Calculations on HgZnTe2 in I-42d with PET-MAD-S 1.6+D3(BJ) (machine-learned potential) yield a volume of 31.1 Å³/atom. With PET-OMAD-S (machine-learned potential), we obtain for SrLaAu2P2 in P-3m1 (-3.6% uniaxial strain along [11-20], other dimensions held) a lowest optical-branch frequency at the BZ center (negative for an imaginary mode) of 68.36 cm-1. Calculations on cubic diamond (C) (+2.4% biaxial strain in the (110) plane) with r2SCAN yield a volume of 5.9 Å³/atom. Experimentally, unstrained C (Fd-3m) has a volume of 5.67 Å³/atom (283 K, diffraction). Calculations on Ti6ZrMoC4 in R3m with HSE03+SOC yield a volume of 13.4 Å³/atom. With PBEsol, we obtain for V4MoAl in P4/mmm (at 6 GPa) (remark: without LO-TO splitting) a top zone-centre optical mode of 367 cm-1. With PET-OMAD-S (machine-learned potential), we obtain for Ca6Mg2N in Fm-3m (remark: without LO-TO splitting) a top zone-centre optical mode of 345 cm-1. With DD-RSH-CAM, we obtain for HfTiS4 in P-3m1 a calculated smallest valence-to-conduction band gap at the same k-point of 1.502 eV. Calculations on Li2BaCaBi2 in P-3m1 with PBEsol yield a G_VRH of 26.58 GPa, a Young's modulus E in the Hill approximation of 62.85 GPa, a C11 of 73.29 GPa, a C12 of 13.92 GPa, a C13 of 16.70 GPa and a C33 of 56.99 GPa. With HSE06@PBE, we obtain for LiZnN in F-43m (+0.5% uniaxial strain along [111]) a calculated bandgap of 1.90 eV. As measured, unstrained LiZnN (F-43m) has a band gap of 1.91 eV (at an unstated temperature). Calculations on Ca2V2O7 in P-1 with Hartree-Fock yield a calculated bandgap of 13.42 eV. Experiment gives it a band gap of 2.67 eV (powder, UV-visible absorption edge). Calculations on Ti2AgIn in P4/mmm with PBEsol yield an E_f of -0.11 eV/atom. With HSE06, we obtain for NaSbTe2 in R-3m a calculated bandgap of 1.13 eV. In experiments on NaSbTe2 (alloy, Fm-3m), the band gap is 0.47 eV. With HSE06, we obtain for TaPtNi2 in I4/mmm a calculated bandgap of 0.00 eV. With MS2, we obtain for TiNbSi3C5 in P3m1 (remark: doubtful: it includes the strain energy of another functional's geometry) an E_f of 0.03 eV/atom. With SG4, we obtain for SbNbO4 in Cmc21 (+1.6% biaxial strain in the (001) plane) a calculated bandgap of 2.08 eV. As measured, unstrained SbNbO4 (Pna21) has a band gap of 3.12 eV (powder). Calculations on In2O3 in P6_3/mmc (at 2 GPa) with mBEEF yield a calculated bandgap of 1.38 eV. In the lab, In2O3 (cubic, Ia-3) at ambient pressure shows a band gap of 2.8 eV. Calculations on SnN in P-62m with LDA yield a calculated bandgap of 0.00 eV. With LDA, we obtain for GaBP2 in R3m (+1.5% biaxial strain in the (10-10) plane) an E_strained − E_unstrained of 5.753 meV atom⁻¹ and a half-trace of the in-plane stress tensor (compression negative) of 4.001 GPa. Calculations on C40 VSi2 in P6222 (+0.75% shear strain between [11-20] and [1-100]) with PBEsol yield a DOS within ~0.2 eV of EF of 0.587 states/eV per atom, an E_strained − E_unstrained of 0.367 meV atom⁻¹ and a τ_shear of 1.256 GPa. Calculations on Cd3SSeTe in Imm2 with PBEsol yield a lowest optical-branch frequency at the BZ center (negative for an imaginary mode) of 34.18 cm-1. Calculations on YScIn2N4 in P4mm (+2% biaxial strain in the (001) plane) with vdW-DF3-opt1 yield an E_strained − E_unstrained of 8.306 meV atom⁻¹ and a half-trace of the in-plane stress tensor (compression negative) of 5.142 GPa. With PET-OMat-S+D3(BJ) (machine-learned potential), we obtain for RbPN2 in I4/mcm a volume of 20.3 Å³/atom. Calculations on WInO4 in P2_1/c (-2.4% uniaxial strain along [100]) with r2SCAN (remark: without LO-TO splitting) yield a top zone-centre optical mode of 751 cm-1. With PBEsol, we obtain for Ir2O3 in R-3c a Debye temperature from elastic constants of 401.6 K.